{"compound": "Li2ScO2F", "space_group": "P-3m1", "method": "DFT-r2SCAN", "bulk modulus [GPa]": 99}
{"compound": "Sr8B7O2N11S4", "space_group": "C2", "method": "r²SCAN+rVV10", "volume [Å³/atom]": 17}
{"compound": "Sc2Cr3O12", "space_group": "R-3", "method": "r²SCAN+rVV10", "shear modulus [GPa]": 14, "Young's modulus [GPa]": 32}
{"compound": "K2Ba5F12", "space_group": "R-3m", "system": "compare: mixture", "method": "DFT-PBEsol", "volume in PBEsol [Å³ per atom]": 19.93, "formation energy in PBEsol [eV per atom]": -3.633}
{"compound": "t-HfO2", "method": "DFT-HSE06", "calculated least direct gap [eV]": 6.42, "density [g/cm³]": 10.54, "energy above competing phases [meV/atom]": 50, "experiment": "HfO2 (monoclinic, P21/c): smallest direct gap = 5.61 eV (powder, 300 K, diffuse reflectance); HfO2 (phase not stated): density = 10.108 g/cm³ (X-ray diffraction)"}
{"compound": "(11-22)-oriented LaTi6N9 surface", "space_group": "P-31m", "method": "DFT-r2SCAN", "surface energy [J/m2]": 1.2}
{"compound": "YbNi4In", "space_group": "F-43m", "method": "DFT-r2SCAN", "volume [Å³/atom]": 14}
{"compound": "Bi4Si3S12", "space_group": "I-43d", "method": "r²SCAN+rVV10", "volume [Å³/atom]": 25}
{"compound": "InGa2Te3", "space_group": "C2/m", "method": "r²SCAN+rVV10", "volume [Å³/atom]": 34}
{"compound": "(001)-oriented CsTa13GaBi4 surface", "space_group": "Pmmm", "method": "DFT-r2SCAN", "work function [eV]": 1.1}
{"compound": "(001)-oriented Sm5Pt2Bi surface", "space_group": "I4/mcm", "system": "alternative slab cut", "method": "DFT-r2SCAN", "surface energy [J/m2]": 0.7}
{"compound": "Ga2O3", "space_group": "Pbcn", "method": "G0W0@r²SCAN (with r²SCAN's spin-orbit coupling added)", "calculated least direct gap by G0W0 with spin-orbit coupling [eV]": 5.00, "calculated excess of the least direct gap over the band gap by G0W0 with spin-orbit coupling [eV]": 0.19}